When In<sub>2</sub>IrLi (Fm-3m, #225) is calculated with DFT-PBEsol, the lattice constant a is 6.439 Å, the density is 10.67 g/cm³ and the mean distance to the nearest neighbour is 2.788 Å. In the lab, it shows a = 6.464 Å (diffraction). When NaCrO2 (C2/m) is calculated with DFT-PBEsol, the lattice constant a is 5.046 Å, the lattice constant b is 2.981 Å, the lattice constant c is 5.593 Å, the density is 4.443 g/cm³, the mean distance to the nearest neighbour is 2.084 Å and the β of the conventional cell is 108.1 °.